When TaWCo6 (P-6m2, No. 187) is calculated with LDA, the ΔH_f is -0.28 eV atom⁻¹.

We ran LDA on Co3PtSi4 (R3, No. 146) (remark: doubtful: it includes the strain energy of another functional's geometry) and found that its ΔH_f is -0.60 eV atom⁻¹.

When CoCuAl (F-43m) is calculated with PBEsol, the magnetic moment is 0.00 μB per atom.

When NbCd3 (Pm-3m) is calculated with PET-OMat-S (machine-learned potential), the longitudinal acoustic velocity (polycrystalline average) is 4.519 km/s, the transverse sound velocity v_t of the polycrystalline aggregate is 2.514 km/s and the Debye temperature derived from elastic moduli is 306.6 K.

When Ge3Sc2Se3Te3 (C2/m) (at 1.5 GPa) is calculated with RPBE, the calculated lowest direct bandgap is 0.602 eV.

When Li2PbSn (P4/mmm, No. 123) (+1.5% uniaxial strain along [110]) is calculated with vdW-DF-cx (remark: doubtful: the k-mesh, or the interpolation on it, may be too coarse), the density of electronic states g(E) within roughly 0.2 eV on either side of the Fermi level is 0.389 states/eV per atom and the Fermi velocity averaged over the Fermi surface is 10.16 10⁵ m/s.

When cesium hexafluorohafnate (P-3m1, No. 164) is calculated with revPBE, the calculated lowest direct bandgap is 8.022 eV.

When Sr2ZrSnO6 (C2/m, No. 12) is calculated with LDA, the calculated energy gap is 3.84 eV.

When Hg2SeTe (R3m, No. 160) is calculated with r2SCAN, the isotropic shear modulus μ (Hill approximation) is 12.76 GPa, the Hill Young's modulus E_H is 34.92 GPa, the elastic constant C11 is 66.12 GPa, the elastic constant C12 is 34.83 GPa, the elastic constant C13 is 30.73 GPa and the elastic constant C33 is 71.65 GPa.

We ran PBE on Eu2AgCuP2 (P-6m2) and found that its largest local magnetic moment (spin contribution) is 6.995 Bohr magnetons.

We ran r2SCAN on a two-dimensional (2D) nanosheet of Hf3VSe8 (+1.6% biaxial strain in its plane) (remark: doubtful) and found that its calculated energy gap is 0.00 eV.

We ran PBEsol on Sr6GaN5 (P63/mcm, No. 193) and found that its ΔH_f is -0.71 eV atom⁻¹.

We ran LDA on TlSe-type indium monotelluride and found that its lowest optical-branch frequency at the BZ center (negative for an imaginary mode) is 17.33 1/cm.

When Hf2ZrNbO8 (Pmm2, No. 25) (+2% biaxial strain in the (001) plane, other dimensions held) is calculated with PBE, the mean nearest-neighbour distance is 2.079 Å, the smallest first-neighbour distance of oxygen is 2.062 Å and the maximum first-shell bond length around oxygen is 2.092 Å.

When AlGaN2 (P3m1, No. 156) is calculated with GW (G0W0@PBE), the calculated lowest direct bandgap is 4.063 eV.

We ran r2SCAN on BaCuTeF (P4/nmm, No. 129) and found that its calculated lowest direct bandgap is 1.122 eV. As measured, BaCuTeF (P4/nmm) has a band gap of 2.3 eV (298 K, bulk sample).

We ran LDA on hafnium silicate (Pmma, No. 51) and found that its volume is 22.4 Å3/atom. When HfSiO4 (I41/amd) is measured, the volume is 10.73 Å³/atom (diffraction).

We ran PBEsol on Al5GaN6 (P31m, No. 157) and found that its hole conductivity effective mass (directional harmonic mean) is 0.639 m0, its isotropic shear modulus μ (Hill approximation) is 117.5 GPa, its Hill Young's modulus E_H is 294.8 GPa, its elastic constant C11 is 374.3 GPa and its elastic constant C12 is 135.4 GPa.

When HfZrSi2 (Pmm2, No. 25) is calculated with AM05 (remark: doubtful: it includes the strain energy of another functional's geometry), the ΔH_f is -0.66 eV atom⁻¹.

When In2GaAlO6 (R3, No. 146) (-1% uniaxial strain along [0001]) is calculated with revPBE, the hole conductivity effective mass (directional harmonic mean) is 1.769 m0.

We ran HSE06 on Ga2ScInO6 (R3, No. 146) and found that its calculated lowest direct bandgap is 4.591 eV.

When NaLiCl2 (P4/mmm, No. 123) is calculated with PBEsol, the m_e* is 0.42 m0.

When Ru2PdPtSi2 (P-6m2, No. 187) is calculated with LDA (remark: doubtful: it includes the strain energy of another functional's geometry), the ΔH_f is -0.33 eV atom⁻¹.

We ran r2SCAN on Rb3TaO8 (I-42m, No. 121) (+1.2% uniaxial strain along [100]) and found that its calculated lowest direct bandgap is 3.958 eV.